Measurements on unstrained FeV (Pm-3m) find a saturation moment per atom of 0.41 μB (saturation magnetisation). According to DFT (LDA), CsCl-type FeV (-1% (001) biaxial strain) has a magnetic moment of 0.34 μ_B/atom. According to DFT-PBEsol, rhombohedral Ge8Si7C (space group R3m) has a cell volume per atom of 20.2 Å³/atom. According to HSE12, monoclinic V5Ag (space group P2/m) has a cell volume per atom of 13.7 Å³/atom. According to DFT-PBEsol, tetragonal Cs2MoF5 (space group P4/mmm) (remark: not the ground state) has a C44 of 8.07 GPa, a largest atomic spin magnetic moment of 1.865 μ_B, a ν_VRH of 0.282, a polycrystalline longitudinal sound velocity of 3.013 km/s, a transverse elastic wave velocity in the polycrystal of 1.661 km/s and a Debye temperature derived from elastic moduli of 195.4 K. According to DFT-r2SCAN, tetragonal KCu2SbSe4 (space group I-42m) (remark: without LO-TO splitting) has a highest-frequency Γ mode without LO–TO splitting of 237 cm^-1. At the DFT-r2SCAN level, cubic MgYAuAg (space group F-43m) (remark: without LO-TO splitting) shows a highest-frequency Γ mode without LO–TO splitting of 209 cm^-1. At the DFT-PBEsol level, tetragonal RbNa2H2F (space group I4/mmm) shows a hole effective mass mh* harmonically averaged over directions of 1.544 mₑ, a modulus of rigidity (Hill average) of 13.81 GPa, a Hill Young's modulus EH of 34.89 GPa, a C11 of 46.84 GPa and a C12 of 20.63 GPa. According to rev-vdW-DF2, tetragonal TiAg (space group P4/mmm) has a theoretical electronic band gap of 0.00 eV. According to DFT-r2SCAN, tetragonal Ag4Zn2Al (space group I4/mmm) has a N(E) within ~0.2 eV of EF of 0.269 states/eV per atom. At the optB86b-vdW level, rhombohedral GeSb3 (space group R-3m) shows a N(E) within ~0.2 eV of EF of 0.414 states/eV per atom. At the r2SCAN+D3(BJ) level, GeSSe (space group Cmmm) shows a cell volume per atom of 25.9 Å³/atom. According to PET-MAD-S 1.6+D3(BJ) (machine-learned potential), orthorhombic YTeBr (space group Pmmn) (-1% (001) biaxial strain) has an elastic strain energy of 1.868 meV per atom and an avg. in-plane stress (+ = tension) of -0.884 GPa. According to rev-vdW-DF2, trigonal Sn3SSe5 (space group P3m1) has a cell volume per atom of 26.3 Å³/atom. According to DD-PBE0+SOC, cubic Sr6TiO8 (space group Fm-3m) has a theoretical electronic band gap of 5.74 eV. According to HISS, tetragonal TaPt8 (space group I4/mmm) has a N(E) within ~0.2 eV of EF of 0.612 states/eV per atom. At the r2SCAN+rVV10 level, rhombohedral Sc3Bi2 (space group R-3m) shows a cell volume per atom of 26.7 Å³/atom.